DFT results

| Compound | Symmetry | System | experiment | Method | Remark | ω$_{max}$(Γ) [1/cm] |
|---|---|---|---|---|---|---|
| CuBr | Pa$\bar{3}$ | - | CuBr (F-43m): highest zone-centre phonon = 135 cm⁻¹ (77 K, inelastic neutron scattering) | DFT-PBE | without LO-TO splitting | 178 |
| ZnSnO$_{2}$ | P4/nmm | - | - | rev-vdW-DF2 | without LO-TO splitting | 561 |
| ordered NiS$_{0.5}$Se$_{0.5}$ | P$\bar{6}$m2 | - | - | MACE-MPA-0 (machine-learned potential) | without LO-TO splitting | 214 |
| In$_{3}$BP$_{4}$ | P$\bar{4}$3m | - | - | PBE+D3 | without LO-TO splitting | 539 |
| Co$_{2}$PBr | P$\bar{6}$m2 | (0001) plane strained biaxially by -1.5% | - | DFT-PBEsol | without LO-TO splitting | 439 |
| ordered Zr$_{0.5}$Ti$_{0.5}$N | P$\bar{6}$m2 | +1.5% (0001) biaxial strain, out-of-plane dimension fixed | - | PET-MAD-S 1.6 (machine-learned potential) | without LO-TO splitting | 655 |
| AgRbF$_{3}$ | Pm$\bar{3}$m | +1% [111] uniaxial strain | unstrained AgRbF3 (tetragonal distorted perovskite, I4/mcm): highest zone-centre phonon = 477 cm⁻¹ (powder, 300 K, Raman) | SevenNet-0 (machine-learned potential) | without LO-TO splitting | 328 |
| LiCl | P63mc | +4.5% shear strain between [0001] and [11-20] | LiCl (Fm-3m): highest zone-centre phonon = 201 cm⁻¹ (film, far-infrared transmission) | DFT (LDA) | without LO-TO splitting | 378 |